{"formula": "B1 lithium hydride", "xc": "PBEsol", "remark": "without LO-TO splitting", "highest optical phonon frequency at Γ [cm-1]": 629, "experiment": "highest zone-centre phonon 590.4 cm⁻¹ (zone-centre TO phonon)"}
{"formula": "zinc-blende CdTe", "sg": "F-43m", "case": "+2% biaxial strain in the (111) plane", "xc": "PBEsol", "remark": "without LO-TO splitting", "highest optical phonon frequency at Γ [cm-1]": 138, "experiment": "unstrained CdTe (F-43m): highest zone-centre phonon 141 cm⁻¹ (Raman scattering)"}
{"formula": "Al₃PAs₂", "sg": "I4̄m2, no. 119", "case": "+2.4% uniaxial strain along [001]", "xc": "PBE", "remark": "without LO-TO splitting", "highest optical phonon frequency at Γ [cm-1]": 416}
{"formula": "W₂SSeTe₂", "sg": "P3m1, no. 156", "case": "+3% biaxial strain in the (0001) plane, other dimensions held", "xc": "SevenNet-0+D3(BJ) (machine-learned potential)", "remark": "without LO-TO splitting", "highest optical phonon frequency at Γ [cm-1]": 316}
{"formula": "ScAlO₃ (scandium aluminate)", "sg": "R3c, no. 161", "xc": "PBEsol", "remark": "without LO-TO splitting", "highest optical phonon frequency at Γ [cm-1]": 697}
{"formula": "β-lithium aluminide", "sg": "Fd3̄m, no. 227", "case": "+2% uniaxial strain along [001]", "xc": "PBE+D3(BJ)", "remark": "without LO-TO splitting", "highest optical phonon frequency at Γ [cm-1]": 395}
{"formula": "Cu₂ScAlO₄", "sg": "P3̄m1, no. 164", "xc": "r2SCAN+rVV10", "remark": "without LO-TO splitting", "highest optical phonon frequency at Γ [cm-1]": 778}
{"formula": "IrPt3Si4", "sg": "Pm", "xc": "PET-OMat-S (machine-learned potential)", "remark": "without LO-TO splitting", "highest optical phonon frequency at Γ [cm-1]": 423}
{"formula": "TeMoO₆", "sg": "P6/mmm, no. 191", "xc": "PET-OMAD-S (machine-learned potential)", "remark": "without LO-TO splitting", "highest optical phonon frequency at Γ [cm-1]": 921}
{"formula": "AlGaPAs", "sg": "Pmc2₁, no. 26", "case": "at 1 GPa", "xc": "PBEsol", "remark": "without LO-TO splitting", "highest optical phonon frequency at Γ [cm-1]": 437}
{"formula": "cubic zinc sulfide", "case": "-0.75% biaxial strain in the (110) plane", "xc": "PBEsol", "remark": "without LO-TO splitting", "highest optical phonon frequency at Γ [cm-1]": 286, "experiment": "unstrained ZnS (F-43m): highest zone-centre phonon 278 cm⁻¹ (at 16 K, by Raman scattering)"}
{"formula": "Ga₂YN₃", "sg": "Immm, no. 71", "xc": "PBE", "remark": "without LO-TO splitting", "highest optical phonon frequency at Γ [cm-1]": 576}